Computed values

LuSb2O4Cl in P4/mmm / r²SCAN / mean atomic volume: 15.3 Å3/atom
IrNiSi4 in R-3m / LDA / mean atomic volume: 13.9 Å3/atom
AlNi in P3m1 / WC / mean atomic volume: 12.5 Å3/atom; vs experiment: AlNi (Pm-3m): volume = 11.96 Å³/atom (diffraction)
Au4Rh3Pt2 in Fmm2 / HSE06 (remark: doubtful) / mean atomic volume: 15.9 Å3/atom
BiMg2Li3O6 in C2/m / r²SCAN-L / mean atomic volume: 9.9 Å3/atom
AuCa2Sb in Fm-3m / optB86b-vdW / mean atomic volume: 25.8 Å3/atom
SnSrTe2 in Cm / HSE06 / mean atomic volume: 36.0 Å3/atom
Sc2Al3N5 in Imm2 / PBEsol / mean atomic volume: 11.8 Å3/atom
Au3AgBr3I in Cm / r²SCAN+SOC / mean atomic volume: 33.2 Å3/atom
AlCdSiN3 in P21, -3% biaxial strain in the (100) plane / HSE06 / mean atomic volume: 10.9 Å3/atom
V2Nb in Fd-3m / rMS-RPBEl / mean atomic volume: 15.1 Å3/atom
Ag3Cu2In in P-6m2 / PBEsol / mean atomic volume: 15.9 Å3/atom
MgBaO2 in P4/nmm, at 4 GPa / PBEsol / mean atomic volume: 14.3 Å3/atom
Li2TeBr6 in R-3 / r²SCAN+D3(BJ) / mean atomic volume: 27.4 Å3/atom
ScSnO2 in C2/m / r²SCAN / mean atomic volume: 14.9 Å3/atom
LiNbOsSi in F-43m / PBEsol / mean atomic volume: 13.6 Å3/atom
In2C in P63/mmc / TM / mean atomic volume: 18.5 Å3/atom
Ge3Bi2Se2Te4 in R3m / rVV10 / mean atomic volume: 30.5 Å3/atom
ZnCdMg2Te4 in Pmm2 / LDA / mean atomic volume: 31.7 Å3/atom
Ti4La4SiGeO18 in Cm / BEEF-vdW / mean atomic volume: 13.1 Å3/atom
La2In in Cmcm / HSE06 / mean atomic volume: 33.8 Å3/atom
InYAgNaI6 in R3, -1% biaxial strain in the (0001) plane / PBEsol / mean atomic volume: 37.6 Å3/atom
SnGa2HgAs4 in I-42m / r²SCAN / mean atomic volume: 25.5 Å3/atom
Sn2Sb2Te5 in P-3m1 / rVV10 / mean atomic volume: 34.0 Å3/atom
GaInO3 II / WC / mean atomic volume: 11.8 Å3/atom; vs experiment: volume = 11.42 Å³/atom (diffraction)
Ti2Ge5C7 in R3m / GFN1-xTB (tight binding) / mean atomic volume: 12.2 Å3/atom
Al7P4SbAs2 in P1 / r²SCAN / mean atomic volume: 22.3 Å3/atom
As4Se5 in P21/m, at 6 GPa / LDA / mean atomic volume: 21.3 Å3/atom
Sn3NO4F3 in R3, at 10 GPa / PBEsol / mean atomic volume: 13.0 Å3/atom
SnGe in P63mc / GFN1-xTB (tight binding) / mean atomic volume: 28.3 Å3/atom
AlB2-type ErSi2 / PBEsol (remark: not the ground state) / mean atomic volume: 17.8 Å3/atom
Ti2NbC2 in R-3m / HISS / mean atomic volume: 12.2 Å3/atom